Calculated properties

crystal, space group, case, functional, remark, net magnetic moment [μB per atom], experiment
Cu4EuP3, P4/mmm, -, LDA+U, -, 0.86, -
CuCa2PbSi2O8, P-3m1, -, r2SCAN, -, 0.07, -
Ni3V, P63/mmc, cell parameters taken from VCu3, r2SCAN, -, 0.00, -
Pt3VSe4Te4, P3m1, antiferromagnetic order between adjacent (10-10) planes, r²SCAN+D3(BJ), -, 0.00, -
CrLaCl2F4, I4/mmm, antiferromagnetic order between adjacent (110) planes, PBE0, -, 0.00, -
Ni5Cd, P-62m, -, r2SCAN, -, 0.46, -
PtIrMnTi, Pmmm, cell parameters taken from TiMnCoPt, HSE06, -, 0.94, -
Cr2Ti2HfN5, R3m, +2.4% (0001) biaxial strain, HSE12, -, 0.55, -
CoAu7, I4/mmm, on the lattice of CoPd7, r2SCAN, -, 0.26, -
Fe4IrRhSi2, P-4m2, -, r2SCAN, -, 1.28, -
PdFeB2, Imma, -, LDA, -, 0.18, -
D019 PtCo3, -, 120° spin structure, PBEsol, -, 0.00, -
FeCuBr2I2, P1, -, HSE03, -, 0.00, -
CrPt2In, P4/mmm, +2.4% biaxial strain in the (001) plane, MN15-L, -, 0.00, -
PtFeMnTi, Pmmm, +1.2% axial strain in the [001] direction, PBEsol, -, 1.09, -
AgCo3Ru, R3m, under 8 GPa, LDA, -, 0.91, -
Fe3Pd, P2/m, -, LDA (VWN), -, 2.07, -
GaAl2Mn, P63/mmc, up-up-down-down spin configuration, LDA, -, 0.00, -
Ni4PtFe3, C2/m, -3% (010) biaxial strain, HSE06, -, 1.58, -
Ni6CrW, Pmm2, +2% axial strain in the [010] direction, vdW-DF2, -, 0.00, -
Fe3MnSe4, P-42m, -, r2SCAN, -, 0.12, -
PdNi3, C2/m, spins ferromagnetic, HSE06, -, 0.76, "Ni0.75Pd0.25 (alloy, Fm-3m): saturation moment per atom = 0.59 μB"
Co2Cu3Mo, P-6m2, cell parameters taken from MoRu3Co2, mBEEF, -, 0.62, -
CoTeMoO6, P21212, -, r²SCANh, not the ground state, 0.33, -